Calculated properties

| formula | space group | system | observed | functional | remark | result |
|---|---|---|---|---|---|---|
| Co12DyB6 | R-3m, #166 | - | a = 9.444 Å (SrNi12B6 type, 298 K) | GGA-PBE | - | lattice parameter a 9.378 Å; unit-cell edge length c 7.395 Å |
| Au7Ni | Fm-3m, #225 | - | - | EAM (force field) | - | G_Hill 33.39 GPa; aggregate Young's modulus Y (VRH) 93.99 GPa; C11 193.3 GPa; C12 157.2 GPa; C44 50.30 GPa; Poisson's ratio (Hill) 0.407 |
| cassiterite (tin(IV) oxide) | - | under uniaxial strain of -3% in the [001] direction | unstrained SnO2 (P42/mnm): volume 11.91 Å³/atom (diffraction) | DFT-LDA | - | mean atomic volume 11.6 Å³ per atom |
| SnVO4 | Pnc2, #30 | - | - | rSCAN | - | ΔEf -2.23 eV/atom |
| Mo | Im-3m | - | shear modulus 122 GPa (298 K), Young's modulus 324 GPa (wire), C11 465 GPa (bcc, single crystal), C12 179 GPa (single crystal) | DFT-LDA | - | electronic DOS in a window of about ±0.2 eV centered on the Fermi energy 0.627 states/eV per atom; mean carrier speed at the Fermi energy 8.047 10⁵ m/s; G_Hill 126.2 GPa; aggregate Young's modulus Y (VRH) 330.8 GPa; C11 508.2 GPa; C12 182.9 GPa |
| ZnHgPb6S8 | P2/m, #10 | - | - | GGA-PBEsol | - | computed E_gap 0.93 eV |
| TiZrSr2O6 | Amm2, #38 | starting from the Amm2 structure | - | AM05+U | - | computed smallest direct gap 2.680 eV |
| ZnMgO2 | P3m1, #156 | (0001) biaxial strain, ε = +3% | - | DFT-LDA | - | reciprocal of the direction-averaged inverse hole effective mass 1.168 mₑ; strain energy per atom 11.20 meV/atom; avg. in-plane stress (+ = tension) 4.538 GPa |
| hexagonal GaInO3 | - | under uniaxial strain of -1.5% in the [0001] direction | - | GGA-PBE | - | electron effective mass 0.17 mₑ |
| Ga2Pd2Sm | I4/mmm, #139 | under uniaxial strain of -1.6% in the [100] direction | - | r²SCAN | - | computed E_gap 0.00 eV |
| InGaSeTe | R3m | - | - | DFT-LDA | - | ΔEf -0.39 eV/atom |
| orthorhombic PVO4 | Cmcm, #63 | under uniaxial strain of -2.4% in the [100] direction | - | GGA-PBE | not the ground state | maximum first-shell V–neighbour separation r_max 2.100 Å; strain averaged over the two transverse directions 0.995 % |
| gallium(III) antimonide | R-3m, #166 | - | - | GGA-PBEsol | - | electronic DOS in a window of about ±0.2 eV centered on the Fermi energy 0.511 states/eV per atom; mean carrier speed at the Fermi energy 12.89 10⁵ m/s |
| TiRhCoAl | Pmmm | - | - | LAK | - | electronic DOS in a window of about ±0.2 eV centered on the Fermi energy 0.306 states/eV per atom; mean carrier speed at the Fermi energy 4.314 10⁵ m/s; spin polarization near the Fermi level 86.45 %; largest atomic spin magnetic moment 1.362 Bohr magnetons |
| LiCuVF6 | P321 | - | - | r²SCAN | - | largest atomic spin magnetic moment 1.640 Bohr magnetons |
| Mo3W2Ta | Pm, #6 | under uniaxial strain of -0.75% in the [100] direction | - | GGA-PBEsol | - | electronic DOS in a window of about ±0.2 eV centered on the Fermi energy 0.451 states/eV per atom; strain energy per atom 0.901 meV/atom; uniaxial stress (+ tensile, − compressive) -2.320 GPa |